Computed values

PET-OMat-S (machine-learned potential) gives Al3P2Sb (P3m1) (on the lattice of Ga3P2Sb) a lowest q = 0 optical phonon frequency ν_opt (minus sign if imaginary) of 58.06 cm^-1.
rev-vdW-DF2 predicts that HfMoSe2Te2 (P2/m) has a mean atomic volume of 24.4 Å³ per atom.
PET-OMat-S (machine-learned potential) gives Ni2H (R-3m) (+1% uniaxial strain along [0001]) a mean atomic volume of 7.9 Å³ per atom.
HSE06@PBE predicts that CuAu-ordered GaAlAs2 (P-4m2) has a calculated energy gap of 1.57 eV.
SevenNet-l3i5 (machine-learned potential) gives Hf6BiSb (P-6m2) a K0 of 112 GPa.
DFT (LDA) gives HfSiO4 (F-43m) a mean atomic volume of 22.6 Å³ per atom. Measurements on HfSiO4 (I41/amd) find a volume of 10.73 Å³/atom (diffraction).
DFT-PBE predicts that MoIrCoNi (Pmmm) has a calculated energy gap of 0.00 eV.
PBE+D3(BJ) gives phosphorus (Cmce) (at 2 GPa) a cell length a of 3.332 angstrom, a cell parameter along the b axis of 9.974 angstrom, a mass per unit volume of 3.120 g cm⁻³ and a mean NN distance of 2.224 angstrom. When P (A17, Cmce) at ambient pressure is measured, the density is 2.69 g/cm³ (293 K). When P (orthorhombic black phosphorus, Cmce) is measured, a = 3.313, b = 4.374, c = 10.47 Å (on the paper's own axes).
PBE+D3(BJ) gives VTaSe4 (P-6m2) (spins alternating (10-10) planes) a magnetization M of 0.00 μB/atom.
DFT-PBE gives WReO6 (Cmmm) a density of states N(E) averaged over approximately EF ± 0.4 eV of 0.216 states/eV per atom.
DFT-PBE predicts that Ba2CaTi3O9 (Amm2) (+1.5% biaxial strain in the (001) plane) has a calculated energy gap of 2.29 eV.
CHGNet 0.3.0 (machine-learned potential) predicts that sphalerite (zinc sulfide) (-0.5% biaxial strain in the (111) plane) has a mean atomic volume of 20.1 Å³ per atom. Measurements on unstrained ZnS (F-43m) find a volume of 19.78 Å³/atom (diffraction).
SevenNet-l3i5 (machine-learned potential) predicts that LaScO3 (P3m1) (remark: without LO-TO splitting) has an ω_max(Γ) of 559 cm^-1.
DFT-r2SCAN predicts that Ag2Cu2Al (R3m) (-1.6% biaxial strain in the (0001) plane) has a calculated energy gap of 0.00 eV.
PBEsol+D3 predicts that AuHgPbAs2 (Cm) (remark: doubtful: it includes the strain energy of another functional's geometry) has a ΔEf of 0.02 eV per atom.
DFT-PBE gives ordered Sn0.5Si0.5O2 (I-4) an electron band mass of 0.62 m₀.